Ag6Mo2O7ClF3 in No. 156 | r²SCAN | shear modulus: 9 GPa | Young's modulus: 25 GPa
Na3AlF6 in P21/c | HSE | computed least direct gap: 9.61 eV
TlCuMgSe2 in No. 119 | GGA-PBEsol | volume: 22.6 Å³ per atom
4H-CdI2 | HSEsol | computed band gap: 3.19 eV; vs experiment: band gap 3.47 eV (an indirect gap, at an unstated temperature, from the absorption edge)
NaSb3O8 in No. 3 | r²SCAN | computed least direct gap: 1.94 eV
NaBF4 in No. 81 | DD-r2SCANH | excess of the least direct gap over the band gap by DD-r2SCANH: 0.07 eV
CsLuBiF7 in No. 63 | HSE | computed least direct gap: 6.78 eV | computed band gap with spin-orbit coupling: 5.58 eV | density: 5.82 g/cm³ | energy above competing phases: 4 meV/atom
FeNbV2O8 in No. 44 | r2SCAN+U | volume: 10.6 Å³ per atom
Hf2Se3S3 in No. 6 | HSE | computed band gap: 1.12 eV
TiMn3Fe3P4 in No. 187 | r²SCAN | magnetic moment: 1.21 μB per atom
SrMn2N2 in No. 164 | r2SCAN+rVV10 | computed band gap: 0.23 eV
AlAsO4 in No. 109 | GGA-PBE | formation energy: -1.90 eV per atom; vs experiment: AlAsO4 (P3121): formation enthalpy -1431.1 kJ/mol (298.15 K)
Zr3OS in No. 63 | GGA-PBE | bulk modulus: 147 GPa
La4OsI5 in No. 12 | r2SCAN+rVV10 | magnetic moment: 0.00 μB per atom
FeThN2 in No. 123 | r²SCAN | volume: 12.9 Å³ per atom
Lu2CdTe4 in No. 227 | r2SCAN+rVV10 | energy above competing phases: 10 meV/atom
KFe2S3 in No. 63 | r2SCAN+rVV10 | density: 3.10 g/cm³ | energy above competing phases: -32 meV/atom | cohesive energy: 4.23 eV/atom; vs experiment: density 3.029 g/cm³ (rasvumite, calculated from cell, X-ray)
CsRbCl2 in No. 123 | r2SCAN+rVV10 | static dielectric constant: 6.6
MnFeO3(OH) in No. 7 | r2SCAN+rVV10 | computed band gap: 1.35 eV
TlCrO2 in No. 166 | r2SCAN+rVV10 | largest atomic moment: 2.37 μB | magnetisation: 0.64 T | size of the spin polarisation at Fermi level: 77 % | lead of parallel spins over the best other order: 4.1 meV per magnetic atom
GdBiTe in No. 129 | r²SCAN | largest atomic moment: 7.09 μB | magnetisation: 0.00 T | size of the spin polarisation at Fermi level: 0.0 % | lead of parallel spins over the best other order: -7 meV per magnetic atom
LiBrO4·3H2O in P63mc | r2SCAN+D4 | formation energy: -0.81 eV per atom
Fe2BeB2 in Cmmm | r²SCAN | largest atomic moment: 1.84 μB | magnetisation: 0.00 T | size of the spin polarisation at Fermi level: 0.0 % | lead of parallel spins over the best other order: -112 meV per magnetic atom
Na2Cd3Mo3F18 in No. 5 | r2SCAN+U | volume: 15.3 Å³ per atom
Ba4Al4Sn19 in No. 217 | r2SCAN+rVV10 | density: 5.65 g/cm³ | cohesive energy: 3.60 eV/atom | states at Fermi level: 0.459 per eV per atom
ThCr2Si2-type BaZn2As2, treated as non-magnetic | r²SCAN | formation energy: -0.81 eV per atom
Fe2O5H8Cl4 in No. 111 | the learned potential PET-OMATPES, at its own relaxed structure and not DFT's | volume in a learned potential, at its own relaxed structure: 15.38 Å³ per atom | formation energy in a learned potential, at its own relaxed structures: -1.064 eV per atom | energy above rivals in a learned potential, at its own relaxed structures: 15 meV per atom
ReMn6N2H7 in No. 225 | r2SCAN+rVV10 | density: 6.50 g/cm³ | energy above competing phases: 115 meV/atom | cohesive energy: 3.54 eV/atom | states at Fermi level: 0.28 per eV per atom
Sr2Sn in Fm-3m | HSE | computed least direct gap: 0.89 eV
FeBr2F in No. 131 | r2SCAN+rVV10 | formation energy: -1.30 eV per atom
Ag3BiI6 in No. 12 | r2SCAN+rVV10 | magnetic moment: 0.00 μB per atom
Cu3Mn2O6 in No. 12 | r²SCAN (remark: the magnetic order is undecided) | largest atomic moment: 2.38 μB | magnetisation: 0.00 T | lead of parallel spins over the best other order: -0.9 meV per magnetic atom